Simulation summary

When calcite-type vanadium(III) borate (spin-unpolarized) is calculated with DFT-PBE (remark: doubtful), the energy relative to the ferromagnetically initialized configuration is 930.4 meV per V atom.
We ran DFT (r2SCAN) on TiPtNi2Si4 (space group Pm) and found that its DOS within ~0.2 eV of EF is 0.301 states/eV per atom.
We ran DFT (r2SCAN) on VHfTa2Ge2 (space group Amm2) (at 6 GPa) and found that its atomic volume is 16.3 Å3/atom.
We ran DFT-PBEsol on CsCl-type cobalt monoaluminide (+4.5% uniaxial strain parallel to [111]) and found that its a is 2.850 Å, its mass per unit volume is 6.174 g cm⁻³, its average nearest-neighbor distance ⟨dNN⟩ is 2.439 Å, its d_min(Al–first shell) is 2.439 Å, its longest Al bond length in the first coordination shell is 2.555 Å and its ⟨ε⊥⟩ is -0.841 %. In experiments on unstrained CoAl (Pm-3m), a = 2.86 Å. In experiments on unstrained CoAl (Pm-3m), the density is 6.04 g/cm³ (given as specific gravity).
We ran DFT (r2SCAN) on ScZn2CrO5 (space group P6_3/mmc) and found that its net magnetic moment μ is 0.33 μ_B/atom.
We ran DFT-PBEsol on CdZn5STe5 (space group P3m1) (remark: without LO-TO splitting) and found that its highest phonon wavenumber at q = 0 (without LO–TO splitting) is 306 1/cm.
When Cd3Zn5S8 (space group P3m1) (+3% uniaxial strain parallel to [1-100]) is calculated with DFT (r2SCAN), the strain energy Es is 4.082 meV atom⁻¹ and the σ (uniaxial, tension positive) is 2.104 GPa.
We ran DFT-PBE on cubic caesium lead bromide (space group Pm-3m) (+1.5% equibiaxial strain in (001), other strain components zero) and found that its direction-averaged hole mass mh (harmonic mean) is 0.192 m_e and its average in-plane stress (tensile positive) is 0.670 GPa. In the lab, unstrained CsPbBr3 (Pnma) shows a hole mass of 0.26 m_e (angle-resolved photoelectron spectroscopy).
We ran Tersoff (force field) on Si3Ge5 (space group Pmm2) (+0.75% biaxial strain in the (100) plane) and found that its lowest optical phonon frequency at Γ (imaginary shown as negative) is 116.5 1/cm.
We ran DFT (LDA) on trigonal elemental selenium (+4.5% shear, axes [1-100] and [0001]) and found that its strain energy Es is 6.453 meV atom⁻¹ and its τ is 1.910 GPa.
We ran DFT (LDA) on Cd3In (space group Pm-3m) and found that its lowest optical phonon frequency at Γ (imaginary shown as negative) is 72.47 1/cm.
We ran DFT (r2SCAN) on Fe2SeTe (space group Pmmn) (-2.4% uniaxial strain parallel to [001]) and found that its DOS within ~0.2 eV of EF is 0.924 states/eV per atom, its spin polarization near the Fermi level is -40.00 % and its maximum local spin moment is 2.324 μ_B.
When Nb2ZrN3 (space group P-3m1) is calculated with DFT (LDA), the calculated band gap Eg is 0.00 eV.
When Li6TiMn2F18 (space group P-3m1) is calculated with PBE+U, the atomic volume is 10.9 Å3/atom.
We ran DFT (LDA) on GaS (gallium monosulfide) (space group P6_3mc) (+3.38% shear, axes [1-100] and [11-20]) and found that its calculated band gap Eg is 1.25 eV. In experiments on unstrained GaS (β), the band gap is 2.5 eV (indirect).
We ran RPBE on Mg3ZnS4 (space group Pm-3m) (under biaxial strain of -2.25% in the (001) plane) (remark: doubtful: the gap is so narrow that the bands may be crossed or inverted) and found that its calculated band gap Eg is 0.11 eV.